DFT results

RbSnAs (P3m1) by vdW-DF -> E_f -0.50 eV/atom
CaPtCu4 (P-6m2) by TM -> E_f -0.21 eV/atom
rhombohedral Li₄RaSb₂ (R3̄m) by SCAN+rVV10 -> E_f -0.83 eV/atom
monoclinic SrHfNb₂O₈ (C2/m) by DFT-PBEsol -> E_f -2.96 eV/atom
SrPt2 (Fd-3m) by WC (remark: doubtful: it includes the strain energy of another functional's geometry) -> E_f -0.84 eV/atom
monoclinic Ba₄SnSiS₈ (Pm) by MACE-MPA-0 (machine-learned potential) -> E_f -1.52 eV/atom
tetragonal LaCoIrGe₂ (I4̄m2) by LAK -> E_f -0.64 eV/atom
trigonal Sn₅Ge₄Pb₃ (P3m1) by LAK (remark: doubtful: it includes the strain energy of another functional's geometry) -> E_f 0.17 eV/atom
orthorhombic TiCu₄Al (Cmmm) by r2SCAN+SOC -> E_f -0.22 eV/atom
cubic Ba₂HfPdO₆ (Fm3̄m) by DFT (LDA) (remark: doubtful: it includes the strain energy of another functional's geometry) -> E_f -2.77 eV/atom
rhombohedral Ga₂Al₂BN₅ (R3m) by PET-OMAD-S (machine-learned potential) -> E_f -0.89 eV/atom
tetragonal HfGa₂Al₃ (P4̄m2) by DFT-r2SCAN -> E_f -0.23 eV/atom
HfPdCuGa (F-43m) by vdW-DF2 -> E_f -0.37 eV/atom
orthorhombic Ba₂In₂AgAuSe₂Te₄ (Amm2) by PET-OMAD-S (machine-learned potential) -> E_f -0.73 eV/atom
orthorhombic Bi₄O₄TeS (Cmmm) by DFT-r2SCAN -> E_f -0.98 eV/atom
SiGe7 (I-42m) by WC (remark: doubtful: it includes the strain energy of another functional's geometry) -> E_f 0.01 eV/atom
antifluorite Mg₂Ge (Fm3̄m) by MS0 -> E_f -0.27 eV/atom [experiment: formation enthalpy = -103 kJ/mol (least negative of the published measurements)]
orthorhombic BiSbIn₂O₆ (Pmn2₁) by MACE-MPA-0 (machine-learned potential) -> E_f -1.52 eV/atom
Ba2AuTlO4 (P4/mmm) by LAK (remark: doubtful: it includes the strain energy of another functional's geometry) -> E_f -1.78 eV/atom
monoclinic BSCl (P2₁/m) by rev-vdW-DF2 -> E_f -0.78 eV/atom
orthorhombic ordered TaGe₀.₂₅Si₁.₇₅ (Pmm2) by SevenNet-l3i5 (machine-learned potential) -> E_f -0.35 eV/atom
orthorhombic NbZr₃ (Pmm2) by PET-OMAD-S (machine-learned potential) -> E_f 0.10 eV/atom
hexagonal Y₂Ni₂GeSi (P6̄m2) by DFT-HSE06 (remark: doubtful: it includes the strain energy of another functional's geometry) -> E_f -0.81 eV/atom
cubic NaAgS (F4̄3m) by rSCAN -> E_f -0.68 eV/atom